Computed values

formula  symmetry  case  functional  remark  computed band gap Eg [eV]  experimental value
Zr2Ni2Au  P4/mbm  -  HSE12s  -  0.00  -
(11-20)-oriented LiSnBr3 surface  R3c  14.4 Å thick film  HSE06 hybrid DFT  -  3.45  -
(110)-oriented ZnSn4 surface  Ccce  11.3 Å thick film  WC  -  0.00  -
TaNbCl6Br2  C2  -  HSE06+D3  -  2.13  -
(001)-oriented CaNiGa2 surface  Cmcm  13.8 Å thick film  DFT (PBEsol)  -  0.00  -
(010)-oriented Y3RhNi surface  P21/m  3.9 Å thick film  HSE06 hybrid DFT  -  0.00  -
(11-20)-oriented BaZrO3 surface  R-3c  8.9 Å thick film  HSE06 hybrid DFT  -  5.02  bulk BaZrO3 (cubic perovskite, Pm-3m): band gap = 4.8 eV (powder, UV-visible spectroscopy)
Ta6V7  R-3m  -  HSEsol  -  0.00  -
(010)-oriented ordered CdS0.75Te0.25 surface  Cm  6.4 Å thick film  r2SCAN+rVV10  -  2.24  -
ordered GaP0.5As0.5  -  slab model of the (110) surface, approximately 10 Å thick, with N on the outermost As sites  HSE06 hybrid DFT  doubtful: the cells may differ in a second way, such as a distortion that only some of them made, so their differences needn't come from the stated change  0.85  -
(110)-oriented TiAuAl surface  F-43m  6.4 Å thick film  DFT-LDA  -  0.00  -
MnCo2Al3  P4/mmm  -  HSE06 hybrid DFT  -  0.00  -
Mn3Rh2Pt  P-3m1  -  vdW-DF2  -  0.00  -
Mn2GeBr6  C2/m  sheet, 1 layer  HISS  -  4.24  -
InAl2B2As5  Cm  (010) surface, 5.6 Å film  HSE06 hybrid DFT  -  0.73  -
NbWCl8  C2  -  SCAN+rVV10  -  0.00  -